Computed values

Formula; Space group; Case; Theory; Remark; Result; observed
NaScMn2O4; P4/nmm; -; PBE+U; -; "lattice constant a 7.998 Å; unit-cell edge length c 3.330 Å"; -
ZrCl4; P2/c; -; PBE0@PBE; -; calculated minimum direct energy gap 5.955 eV; -
Ir2CoNiSi4; Pm; +3.6% shear strain between [001] and [010]; PBE; -; "mean nearest-neighbour distance 2.344 Å; shortest Si nearest-neighbour distance 2.299 Å; longest Si bond length in the first coordination shell 2.809 Å"; -
monoclinic HfW2TiO8; P2/m; -; r2SCAN; -; heat of formation -2.70 eV per atom; -
TlScO2; R-3m; -; PET-OMat-S (machine-learned potential); -; mean atomic volume 15.0 Å³ per atom; -
orthorhombic elemental gallium; Cmcm; -; PBEsol; -; "mass density 6.379 g/cm3; mean nearest-neighbour distance 2.700 Å; lattice constant a 2.762 Å; unit-cell edge length c 3.265 Å; closest interatomic contact involving gallium 2.700 Å"; "a = 2.9, b = 8.13, c = 3.17 Å (257 K, diffraction, on the paper's own axes); Ga (complex, Cmce): density = 5.91 g/cm³ (298 K)"
ordered In0.5Ga0.5Te; -; 2D form; PBE; doubtful; EA 3.49 eV; -
cubic ordered AlAs0.25P0.75; P-43m; -; PET-OMAD-S (machine-learned potential); without LO-TO splitting; highest Γ-point phonon frequency 420 cm-1; -
ScInAlN3; Cm; -1.2% biaxial strain in the (001) plane; r2SCAN+rVV10; -; calculated band gap 2.08 eV; -
rhombohedral ordered Mg0.5Zn0.5O; R-3m; -; LDA; doubtful: it includes the strain energy of another functional's geometry; heat of formation -2.29 eV per atom; -
Rb5Cl4I; P4/mmm; -; MACE-MPA-0 (machine-learned potential); -; wavenumber of the lowest-lying optical phonon at the Brillouin zone centre (negative if imaginary) -56.25 cm-1; -
cubic ordered Si0.5Sn0.5; F-43m; -; SCAN; doubtful: it includes the strain energy of another functional's geometry; ΔE relative to P-3m1 -32.03 meV/atom; -
tetragonal copper magnesium tin sulfide; I-4; +2% equibiaxial strain in (001); PET-MAD-S 1.6 (machine-learned potential); -; mean atomic volume 20.9 Å³ per atom; -
1T-stannic selenide; P-3m1; -; r2SCAN+D3(BJ); -; wavenumber of the lowest-lying optical phonon at the Brillouin zone centre (negative if imaginary) 123.0 cm-1; -
rock-salt titanium(III) nitride; -; -; PBE; -; "C44 162.4 GPa; Poisson's ratio (Voigt–Reuss–Hill average) 0.227; longitudinal wave speed cL in a polycrystal 9.891 km s⁻¹; shear sound speed (polycrystalline) 5.878 km s⁻¹; Debye temperature from elastic constants 912.0 K"; C44 = 170 GPa (cubic), Poisson's ratio = 0.19 (cubic), longitudinal speed of sound = 9.4 km/s (Brillouin scattering), transverse speed of sound = 5.72 km/s (Brillouin scattering), Debye temperature = 636 K (B1, calorimetric, computed per mole of metal atoms, not per mole of all atoms, low-temperature specific heat)
rhombohedral Na2ReMoO6; R-3; -; vdW-DF-cx; -; DOS near EF (about ±0.2 eV) 0.269 states/eV per atom; -